First-principles data

wurtzite MgO(10-10) (space group P63mc), 5.7 Å film
functional: DFT-r2SCAN
computed E_gap: 3.5 eV
experimental value: bulk MgO (Fm-3m): band gap 7.83 eV

ZnTe(1 1 0) (space group F-43m), 10.7 Å film
functional: DFT-HSE06
computed E_gap: 2.5 eV
experimental value: bulk ZnTe (F-43m): band gap 2.39 eV (2 K)

ordered PbS0.5Se0.5(11-20) (space group R-3m), 4.3 Å film
functional: HSE03
computed E_gap: 2.1 eV
experimental value: bulk PbS0.5Se0.5 (alloy, Fm-3m): band gap 0.33 eV (300 K)

C14 Be2V(10-10), 7.5 Å film
functional: DFT-PBEsol
computed E_gap: 0.0 eV

InGaZnO4(11-20) (space group R3m), 8.2 Å film
functional: DFT-r2SCAN
computed E_gap: 1.9 eV
experimental value: bulk InGaZnO4 (R-3m): band gap 3.27 eV (powder, optical gap)

ordered Ga0.2Al0.8P0.8As0.2(11-20) (space group R3m), 5.8 Å film
functional: DFT-HSE06
computed E_gap: 1.1 eV

SnS(0 1 0) (space group Pnma), 8.0 Å film
functional: DFT-HSE06
computed E_gap: 1.7 eV
experimental value: bulk SnS (orthorhombic, Pnma): band gap 1.07 eV (ceramic)

PtTe, (10-10)-oriented film, about 7 Å thick, with S for the outermost Te
functional: DFT-PBEsol
computed E_gap: 0.0 eV